{"formula": "CaB2C6", "sg": "Fmm2", "xc": "r2SCAN", "formation energy from the elements [eV per atom]": -0.20}
{"formula": "trigonal PbBi4Te7", "sg": "#164", "xc": "r2SCAN+rVV10", "crystallographic density Dx [g/cc]": 7.69, "decomposition energy (negative if stable) [meV per atom]": 1, "atomisation energy per atom [eV per atom]": 2.87, "lab value": "density = 7.91 g/cm³ (trigonal, X-ray density)"}
{"formula": "trigonal Li2SnN2", "sg": "#164", "xc": "r2SCAN", "rigidity modulus [GPa]": 98, "modulus of elasticity [GPa]": 234}
{"formula": "cubic IrSbTe", "sg": "#198", "xc": "HSE06", "magnetic moment [μB per atom]": 0.00}
{"formula": "Bi2NiO6", "sg": "P42/mnm", "xc": "HSE06", "calculated smallest direct gap [eV]": 0.78, "crystallographic density Dx [g/cc]": 8.49, "decomposition energy (negative if stable) [meV per atom]": 72}
{"formula": "CoPd7", "sg": "I4/mmm", "case": "(114) surface", "xc": "r2SCAN", "surface energy per unit area [J m-2]": 1.56}
{"formula": "chalcopyrite magnesium silicon diphosphide", "xc": "HSE06", "calculated smallest direct gap [eV]": 2.00, "lab value": "band gap = 2.34 eV (chalcopyrite, UV-vis-NIR transmittance)"}
{"formula": "Y2O2(O2)", "sg": "C2/m", "xc": "derived from r2SCAN and from diffusion Monte Carlo on cohesion (with LDA's fixed nodes)", "cohesive energy per unit volume from diffusion Monte Carlo [eV/Å³]": 0.512}
{"formula": "orthorhombic TaMo7", "sg": "#71", "case": "(103) surface plane", "xc": "r2SCAN", "surface energy per unit area [J m-2]": 3.32}
{"formula": "Dy2Ni2Al", "sg": "Immm", "xc": "r2SCAN", "rigidity modulus [GPa]": 38, "modulus of elasticity [GPa]": 102}
{"formula": "monoclinic Cu2GeS3", "sg": "Cc", "xc": "derived from the RPA on formation and cohesion (on r2SCAN's orbitals)", "E_form(RPA) normalised by the number of S atoms [eV]": -0.83}
{"formula": "tetragonal Pm3Nb2N6", "sg": "#139", "xc": "r2SCAN", "rigidity modulus [GPa]": 86, "modulus of elasticity [GPa]": 221}
{"formula": "cubic NdNi2Cd20", "sg": "#227", "xc": "r2SCAN", "remark": "4f moments left out", "magnetic moment [μB per atom]": 0.00}
{"formula": "LaAl", "sg": "Cmcm", "xc": "r2SCAN", "formation energy from the elements [eV per atom]": -0.47}
{"formula": "rhombohedral copper(I) ferrite", "xc": "r2SCAN+U", "mean atomic volume [A^3/atom]": 11.5, "lab value": "volume = 11.41 Å³/atom (diffraction)"}
{"formula": "cubic Ni2SnO4", "sg": "#227", "xc": "r2SCAN+U", "rigidity modulus [GPa]": 60, "modulus of elasticity [GPa]": 162}
{"formula": "tetragonal Sc4SbTe4", "sg": "#87", "xc": "r2SCAN", "formation energy from the elements [eV per atom]": -1.29}
{"formula": "La12Co6Ga", "sg": "Im-3", "xc": "r2SCAN", "mean atomic volume [A^3/atom]": 27.4}
{"formula": "monoclinic Sr5Ga2", "sg": "#15", "xc": "r2SCAN", "largest site-resolved magnetic moment [Bohr magnetons]": 0.22, "μ0M [T]": 0.00, "abs((N_↑ − N_↓)/(N_↑ + N_↓)) at EF [%]": 94, "energetic preference for ferromagnetism over the lowest-lying alternative ordering [meV per magnetic atom]": 15}
{"formula": "tetragonal MnCo2Ga3", "sg": "#123", "xc": "r2SCAN+DMFT at 600 K with a fixed double counting, paramagnetic", "Eg (DMFT, paramagnetic) [eV]": 0.0, "largest single-axis instantaneous local moment from dynamical mean-field theory [Bohr magnetons]": 3.11, "local magnetic moment at long times in dynamical mean-field theory [Bohr magnetons]": 2.72}
{"formula": "tetragonal Ca2CoSi2O7", "sg": "#113", "case": "transition: Néel", "xc": "HSE06 fit to orders, Monte Carlo", "Néel temperature TN from a fit to HSE06 energies of magnetic orderings [K]": 6, "lab value": "Néel temperature = 5.7 K"}
{"formula": "KLiS", "sg": "P4/nmm", "xc": "HSE06", "calculated band gap [eV]": 4.16}
{"formula": "orthorhombic CdBeS2", "sg": "#33", "xc": "r2SCAN+rVV10", "mean atomic volume [A^3/atom]": 18.9}
{"formula": "rocksalt strontium monoxide", "sg": "#225", "xc": "diffusion Monte Carlo on cohesion (with LDA's fixed nodes, against r2SCAN)", "cohesive energy correction ΔE_coh from diffusion quantum Monte Carlo [eV per atom]": -0.13}
{"formula": "C14 Laves phase TiFe2", "sg": "P63/mmc", "xc": "r2SCAN", "largest site-resolved magnetic moment [Bohr magnetons]": 2.56, "μ0M [T]": 1.00, "abs((N_↑ − N_↓)/(N_↑ + N_↓)) at EF [%]": 11, "lab value": "ordered moment = 1.4 μB (for Fe, the largest, on the 6h site, at 4 K)"}
{"formula": "MgZn3Se4", "sg": "I-42m", "xc": "r2SCAN", "magnetic moment [μB per atom]": 0.00}
{"formula": "monoclinic discandium trisulfide", "sg": "#12", "xc": "r2SCAN", "incompressibility [GPa]": 61}
{"formula": "KMgBi", "sg": "P4/nmm", "xc": "r2SCAN", "incompressibility [GPa]": 22}
{"formula": "trigonal calcium tantalum gallium silicate", "sg": "#150", "xc": "HSE06", "calculated band gap [eV]": 5.88}
{"formula": "monoclinic ordered W0.5Mo0.5O2", "sg": "#14", "xc": "r2SCAN+U", "largest site-resolved magnetic moment [Bohr magnetons]": 1.66, "μ0M [T]": 0.66, "abs((N_↑ − N_↓)/(N_↑ + N_↓)) at EF [%]": 100, "energetic preference for ferromagnetism over the lowest-lying alternative ordering [meV per magnetic atom]": 40}
{"formula": "Zn3CrN4", "sg": "Pmn21", "xc": "r2SCAN", "formation energy from the elements [eV per atom]": -0.27}
{"formula": "triclinic Sr3Ga2O6", "sg": "#2", "xc": "r2SCAN", "magnetic moment [μB per atom]": 0.00}